According to r²SCAN, Ag5Sb3 [Cmmm] has a states at the Fermi level of 0.33 per eV per atom. At the HSE06 level, triclinic C₂₀H₁₂FeN₈Pt [P1̄, #2] shows a calculated least direct gap of 2.84 eV, a calculated band gap with spin-orbit coupling of 2.79 eV and a calculated least direct gap with spin-orbit coupling of 2.79 eV. According to r²SCAN, tetragonal Ca₅Pt₃ [I4/mcm, #140] has a mean Bader charge (Ca) of 1.29 e and a mean Bader charge (Pt) of -2.16 e. At the r²SCAN level, tetragonal DyCo₂Si₂ [I4/mmm, #139] shows a reflectance (450 nm) of 42 %, a reflectance (550 nm) of 42 %, a reflectance (633 nm) of 49 % and a reflectance (650 nm) of 50 %. At the r²SCAN+U level, orthorhombic CuGeO₃ [Pbam, #55] shows a mean Bader charge (Cu) of 1.25 e, a mean Bader charge (Ge) of 2.49 e and a mean Bader charge (O) of -1.25 e. According to HSE06, orthorhombic PrZr₂F₁₁ [Ibam, #72] (remark: 4f levels left out) has a calculated least direct gap of 8.33 eV. At the r²SCAN level, cubic Tm₄Rh₇Ge₆ [Im3̄m, #229] shows an elastic constant (C11) of 258 GPa, an elastic constant (C12) of 102 GPa and an elastic constant (C44) of 98.3 GPa. According to r²SCAN, monoclinic BiAlCl₆ [P2₁/c, #14] has a r2SCAN gap without the coupling of 4.28 eV. According to r²SCAN, monoclinic Ti₄VSe₈ [C2/m, #12] has a largest spin moment within a sphere of 2.13 μB. According to r²SCAN, tetragonal ordered Hf₂.₅Ti₀.₅In₂ [P4/mmm, #123] has a permittivity at 633 nm (ε1) of 3.0 and a permittivity at 633 nm (ε2) of 17. At the r²SCAN level, tetragonal Zn₁₁In [I4₁/amd, #141] shows a colour CIELAB (L*) of 93, a colour CIELAB (a*) of 0.00, a colour CIELAB (b*) of 0.00 and a colour CIELAB (C*) of 0.00. According to r²SCAN, orthorhombic TiRhAu [Imm2, #44] has an absorption of a small sphere in water (400 to 700 nm) of 7.6 μm²/μm³ and an absorption of a small sphere in water (700 to 1350 nm) of 4.4 μm²/μm³. At the r²SCAN level, tetragonal BaAuAl₂Si [I4mm, #107] shows a mean Bader charge (Ba) of 1.21 e, a mean Bader charge (Au) of -2.46 e, a mean Bader charge (Al) of 1.47 e and a mean Bader charge (Si) of -1.68 e. According to r²SCAN+U, monoclinic TlCoGaF₆ [C2, #5] has a formation energy of -2.53 eV/atom. According to r²SCAN, monoclinic Na₂Nb₃Cl₉ [C2/m, #12] has an electron mass (at 3° from a) of 6.4 m_e, an electron mass (along b) of 11 m_e and an electron mass (at 3° from the normal to the ab plane) of 12 m_e. According to r²SCAN+rVV10, C11H8BrN3O [P-1] has a volume of 10.4 Å³/atom. Measurements on C11H8BrN3O (P-1) find a volume of 10.93 Å³/atom (173 K, diffraction). According to r²SCAN+U, orthorhombic Ba₂Nd₂Fe₄O₁₁ [Cmmm, #65] has a mean Bader charge (Ba) of 1.57 e, a mean Bader charge (Nd) of 2.22 e, a mean Bader charge (Fe) of 1.83 e and a mean Bader charge (O) of -1.36 e. According to r²SCAN, orthorhombic Ca₂Cu₅Zn₅ [Pmmm, #47] has a resistivity times mean free path along worst axis of 12.4 ×10⁻¹⁶ Ω m². At the r²SCAN level, monoclinic Li₅AlS₄ [P2₁/m, #11] shows a distance to the next valence band of 0.09 eV. At the r²SCAN level, hexagonal Mg₃AuGa₃Ge₂ [P6̄2m, #189] shows a resistivity times mean free path along worst axis of 19.9 ×10⁻¹⁶ Ω m². According to r²SCAN, MoMn2 [P63/mmc] has a largest spin moment within a sphere of 2.87 μB and a best other order less best altermagnet of -188 meV per magnetic atom. At the r²SCAN+rVV10 level, Zn2(BO3)(OH)·H2O [P1] shows an electrons per atom (filled shells, O 2p) of 5.2 and a band centre from the valence band top (filled shells, O 2p) of -3.26 eV. According to r²SCAN, trigonal TlGaSiF₆ [P3m1, #156] has a r2SCAN gap without the coupling of 5.04 eV. At the r²SCAN level, tetragonal Hf₃Rh₂C₂ [I4/mmm, #139] shows a volume of 14.2 Å³/atom.